DFT results

tetragonal Cl5 K2 Mo1 O1 (I4mm) / ωB97X / largest spin moment on one atom 0.920 μB
tetragonal iron indium sulfide FeIn2S4 (I-4), -1.5% (110) biaxial strain, out-of-plane dimension fixed / HSE / largest spin moment on one atom 3.546 μB / energy relative to the unstrained cell 3.257 meV/atom / mean in-plane stress, positive in tension -1.320 GPa
monoclinic barium iron copper oxide Ba2FeCuO4 (C2/m), at p = 4.5 GPa / r2SCAN+rVV10 / largest spin moment on one atom 2.529 μB
orthorhombic Cs2 Ge2 Ni1 O6 (C2221) / PBE+U / largest spin moment on one atom 1.780 μB
trigonal potassium yttrium iron chloride KYFeCl6 (P312) / GGA-PBEsol / largest spin moment on one atom 3.485 μB
Mg2Mn2S3Te (Cm), spins up-up-down / GGA-PBEsol / largest spin moment on one atom 4.208 μB / energy relative to the parallel start -184.8 meV per Mn atom
hexagonal copper chromium oxide CuCrO2 (P63/mmc), under biaxial strain of +0.75% in the (0001) plane / DFT-LDA / largest spin moment on one atom 2.643 μB; vs observed: unstrained CuCrO2 (R-3m): ordered moment = 2.8 μB (single crystal, for Cr, 5 K, neutron diffraction)
trigonal Ce2 Cl2 Ge1 (P-3m1) / DFT-LDA / largest spin moment on one atom 0.760 μB
rhombohedral C2 Mg1 Ni1 O6 (R-3) / HSE / largest spin moment on one atom 1.751 μB
monoclinic Cu1 F2 O3 W1 (P21/m) / GGA-PBEsol / largest spin moment on one atom 0.680 μB
rhombohedral copper magnesium oxide CuMg3O4 (R-3m), at the lattice parameters of CdMg3O4 / HSE / largest spin moment on one atom 0.629 μB
hexagonal manganese telluride MnTe (P63/mmc), +2% (0001) biaxial strain, out-of-plane dimension fixed / r²SCAN / largest spin moment on one atom 4.188 μB; vs observed: unstrained MnTe (NiAs type, P63/mmc): ordered moment = 5 μB (for Mn)
LiNbO3-type TiMnO3, at p = 5 GPa / r²SCAN / largest spin moment on one atom 4.410 μB; vs observed: TiMnO3 (R3c) at ambient pressure: ordered moment = 3.9 μB (for Mn, 2 K, neutron diffraction)
hexagonal molybdenum vanadium sulfide Mo3VS8 (P-6m2) / HSE06+D3(BJ) / largest spin moment on one atom 1.109 μB
Ni2P2O7 (C2/m) / GGA-PBEsol / largest spin moment on one atom 1.623 μB
Cl1 Cr1 O1, atomically thin sheet, uniaxial strain of +0.5% in the sheet plane, transverse to the shortest primitive vector / r²SCAN / largest spin moment on one atom 2.915 μB / energy relative to the unstrained cell 0.249 meV/atom / uniaxial stress, positive in tension 0.962 N/m
C14H24N2NiO15P4 (C2/c), at 0.5 GPa / HSE / largest spin moment on one atom 1.718 μB
Cs2NaMnH6 (P-3m1) / HSE / largest spin moment on one atom 2.141 μB
NaBaVF6 (P312), +1% biaxial strain in the (0001) plane, other dimensions held / sX-LDA / largest spin moment on one atom 1.925 μB
cubic lithium titanium vanadium oxide Li2Ti3VO8 (P4332) / HSE (remark: not the ground state) / largest spin moment on one atom 2.315 μB
tetragonal Ca2 Co1 Cu2 O2 S2 (I4/mmm), at the lattice parameters of Sr2Cu2CoO2S2 / HSE / largest spin moment on one atom 2.442 μB
Cs3TbF6 (Fm-3m) / B1WC / largest spin moment on one atom 5.860 μB
Ta3MoO8 (I4/mmm) / HSE / largest spin moment on one atom 1.543 μB
rhombohedral scandium vanadium aluminum oxide Sc2VAlO6 (R3) / LDA+U / largest spin moment on one atom 1.804 μB